Calculated properties

We ran HSE06 on Zr2WAu (P4/mmm, #123) and found that its computed bandgap is 0.00 eV. We ran r2SCAN on InGaBi2 (R3m) (on the lattice of InGaSb2) and found that its average distance from each atom to its closest neighbor is 2.725 Å and its Bi-site bond length averaged over the 4 nearest neighbours is 2.753 Å. When BaSrHfS4 (Cmmm, #65) (+0.5% biaxial strain in the (001) plane) is calculated with PBEsol (remark: doubtful), the hole effective mass (harmonic mean over directions) is 0.830 m_e. We ran LDA on α-nitrogen (N) (at 1 GPa) (remark: doubtful) and found that its hole effective mass (harmonic mean over directions) is 5.865 m_e. We ran PBEsol on Y3IrCuNiAl3 (P-6, #174) and found that its average DOS within approximately ±0.4 eV of the Fermi level is 0.760 states/eV per atom. We ran PET-OMat-S (machine-learned potential) on VRu4Ge3 (I4/mmm, #139) and found that its bulk elastic modulus is 213 GPa. When C2H6Cd (P21/c, #14) (at 2 GPa) is calculated with r2SCAN+D3(BJ), the average volume per atom is 8.8 Å³ per atom. When C2H6Cd (P21/c) at ambient pressure is measured, the volume is 11.16 Å³/atom (150 K, diffraction). When Sr2Pt3ZnGe4 (P-4m2, #115) is calculated with PBEsol, the enthalpy of formation is -0.73 eV/atom. When MgZn5S6 (C222) (-3% uniaxial strain along [001], other dimensions held) is calculated with GW (G₀W₀@PBEsol), the computed lowest direct bandgap is 3.535 eV and the median energy of optical transitions is 7.638 eV. We ran LDA on L10 NiFe (+1.12% shear strain between [001] and [100]) and found that its magnetic moment is 1.51 μB/atom. Measurements on unstrained Fe0.5Ni0.5 (alloy, Fm-3m) find a saturation moment per atom of 1.56 μB (single crystal, 300 K, disordered, volume magnetization). We ran r2SCAN on WFe3Si2 (P4/mmm, #123) (at 6 GPa) and found that its average volume per atom is 10.9 Å³ per atom. We ran WC on VFePdNi (P2/m, #10) and found that its computed bandgap is 0.00 eV. When PICl6 (P-421m, #113) (at 4 GPa) is calculated with HSE06+D3, the computed bandgap is 3.67 eV. We ran PBEsol on Ba2InSbP (P21/m, #11) (at 0.5 GPa) and found that its average DOS within approximately ±0.2 eV of the Fermi level is 0.472 states/eV per atom. When ZrTi2Se6 (C2/m, #12) is calculated with MS0 (remark: doubtful: it includes the strain energy of another functional's geometry), the enthalpy of formation is -1.25 eV/atom. We ran r2SCAN on CsAgCdSe2 (I-4m2, #119) (on the lattice of CsAgCdTe2) and found that its energy at which optical absorption first reaches 10 per micrometre is 2.975 eV, its reflectivity R(λ = 589 nm) is 19.31 %, its optical constant n at 589 nm is 2.522, its extinction coefficient k at 589 nm is 0.312, its optical constant n at 193 nm is 1.855 and its extinction coefficient k at 193 nm is 1.823. When P (R-3m, #166) (at 2 GPa) is calculated with HSE06+D3, the computed lowest direct bandgap is 3.027 eV. In the lab, P (black phosphorus, Cmce) at ambient pressure shows a band gap of 0.3 eV (bulk). We ran WC on Ca2ZnTe3 (Immm) and found that its computed lowest direct bandgap is 0.784 eV. When post-perovskite MgGeO3 (-1% biaxial strain in the (001) plane) is calculated with PBEsol, the computed lowest direct bandgap is 2.896 eV. As measured, unstrained MgGeO3 (Pbca) has an optical gap of 5.68 eV (polycrystal, 295 K, diffuse reflectance). We ran MACE-MPA-0 (machine-learned potential) on Au2InSn (R3m) and found that its ΘD (elastic) is 95.17 K. When W2MoVTe8 (P3m1) is calculated with PBEsol+DMFT, the computed bandgap is 0.00 eV. We ran HISS on Cs4IrS4 (C2/m) (remark: not the ground state) and found that its computed bandgap is 1.30 eV. When La2Y3LuO9 (P3m1, #156) (+0.8% biaxial strain in the (10-10) plane) is calculated with HSE06, the computed lowest direct bandgap is 5.587 eV, the strain energy is 0.443 meV/atom and the direction-averaged in-plane stress σip (positive for tension) is 0.715 GPa. We ran r2SCAN on Tl2Te5 (C2/m) and found that its enthalpy of formation is -0.16 eV/atom.